Calculated properties

* thallium bismuth oxide Tl5BiO4 [C2/m, #12]: HSE06 hybrid DFT calculated smallest direct band-gap energy Eg,dir 0.24 eV
* huntite-type YAl3(BO3)4: HSE06 hybrid DFT calculated smallest direct band-gap energy Eg,dir 7.42 eV [measured: optical gap 7.29 eV (vacuum-ultraviolet transmission cutoff)]
* thallium niobium tungsten oxide TlNbWO6 [Ima2, #46]: HSE06 hybrid DFT calculated smallest direct band-gap energy Eg,dir 4.35 eV
* NaLiS [P4/nmm]: HSE06+D3 calculated smallest direct band-gap energy Eg,dir 4.70 eV, ρ 2.15 g/cm^3, formation energy with respect to competing phases -40 meV atom⁻¹
* YP2O6F [I-42d, #122]: HSE06 hybrid DFT calculated smallest direct band-gap energy Eg,dir 7.85 eV
* Na2CO3 [C2/m, #12]: HSE06 hybrid DFT calculated smallest direct band-gap energy Eg,dir 5.83 eV, ρ 2.54 g/cm^3, formation energy with respect to competing phases -228 meV atom⁻¹ [measured: density 2.54 g/cm³ (natrite)]
* orthorhombic GeSe: HSE06 hybrid DFT calculated smallest direct band-gap energy Eg,dir 1.36 eV [measured: smallest direct gap 1.21 eV (orthorhombic layered, 300 K, photoreflectance)]
* K2PdBr3F [Amm2, #38]: HSE06 hybrid DFT calculated smallest direct band-gap energy Eg,dir 2.40 eV
* lead bismuth oxide Pb4Bi2O7 [C2/m, #12]: HSE06 hybrid DFT calculated smallest direct band-gap energy Eg,dir 2.51 eV
* IBrCl2 [P-1]: HSE06 hybrid DFT calculated smallest direct band-gap energy Eg,dir 2.39 eV
* defect chalcopyrite HgIn2Se4: HSE06 hybrid DFT calculated smallest direct band-gap energy Eg,dir 1.45 eV, bandgap calculated with spin–orbit coupling (SOC) 1.31 eV [measured: band gap 1.58 eV (experimental column of Table 2)]
* Cs2GeI2Cl2 [Fmm2]: r2SCAN+rVV10 calculated smallest direct band-gap energy Eg,dir 2.54 eV
* sodium gallium selenide NaGaSe2 [I4/mcm, #140]: HSE06+D3 calculated smallest direct band-gap energy Eg,dir 2.76 eV, ρ 4.87 g/cm^3
* AgNO3 [R3c, #161]: r2SCAN+rVV10 calculated smallest direct band-gap energy Eg,dir 2.39 eV
* Tl4(IO3)I3 [Cm]: HSE06 hybrid DFT calculated smallest direct band-gap energy Eg,dir 2.92 eV
* YAgS2 [R-3m]: HSE06 hybrid DFT calculated smallest direct band-gap energy Eg,dir 3.27 eV